In experiments on unstrained Mn2V2O7 (C2/m), the volume is 12.85 Å³/atom (diffraction). r2SCAN+rVV10 predicts that beta-Mn2V2O7 (space group C2/m) (-2.4% biaxial strain in the (001) plane) has a volume of 12.0 Å³ per atom.
PET-MAD-S 1.6 (machine-learned potential) gives orthorhombic intermetallic ZrVW (space group Imma, No. 74) (+2.4% uniaxial strain along [001]) a volume of 17.8 Å³ per atom.
PBEsol gives BaCaScNbO6 (space group R3) a volume of 13.1 Å³ per atom.
PET-OMat-S (machine-learned potential) predicts that TaNb3Pt2Si4 (space group Cm) has a volume of 15.6 Å³ per atom.
PET-OMat-S (machine-learned potential) predicts that V2CoIn (space group Immm) has a volume of 14.3 Å³ per atom.
r²SCAN predicts that CdMnSe2 (space group Cm) (-1.6% biaxial strain in the (001) plane) has a volume of 26.6 Å³ per atom.
In experiments on unstrained SrNbO3 (Pnma), the volume is 13.07 Å³/atom (diffraction). r²SCAN predicts that cubic perovskite SrNbO$_{3}$ (+1.6% biaxial strain in the (111) plane) has a volume of 13.4 Å³ per atom.
PBEsol+D3(BJ) gives hexagonal Sn$_{4}$C$_{2}$TeSe (space group P-6m2, No. 187) (at 6 GPa) a volume of 18.1 Å³ per atom.
HSE06 gives orthorhombic titanium tantalum carbide Ti$_{3}$TaC$_{3}$ (space group Cmcm, No. 63) a volume of 11.5 Å³ per atom.
HSE06 gives orthorhombic Hf$_{3}$Zr$_{2}$MnGaSb$_{2}$ (space group Amm2, No. 38) (spins alternating (001) planes) a volume of 21.5 Å³ per atom.
Experimentally, NbIrSi (Pnma) has a volume of 14.76 Å³/atom (diffraction). r2SCAN+SOC predicts that NbIrSi (space group Pnma) has a volume of 14.8 Å³ per atom.
PBEsol predicts that rhombohedral WMoSi$_{3}$C$_{5}$ (space group R3m, No. 160) (-4.5% biaxial strain in the (0001) plane) has a volume of 10.5 Å³ per atom.
PBEsol predicts that hexagonal chromium molybdenum vanadium nitride Cr$_{2}$MoVN$_{4}$ (space group P-6m2, No. 187) (-0.75% biaxial strain in the (0001) plane) has a volume of 8.4 Å³ per atom.
PBE+U gives monoclinic sodium chromium nickel oxide Na$_{4}$Cr$_{3}$NiO$_{8}$ (space group P2/m, No. 10) a volume of 10.7 Å³ per atom.
PET-OMat-S (machine-learned potential) predicts that cubic intermetallic Co$_{2}$Sn$_{3}$Pb (space group Pn-3m, No. 224) has a volume of 20.6 Å³ per atom.
MACE-MPA-0 (machine-learned potential) predicts that trigonal intermetallic Fe$_{2}$Pd (space group P-3m1, No. 164) has a volume of 13.4 Å³ per atom.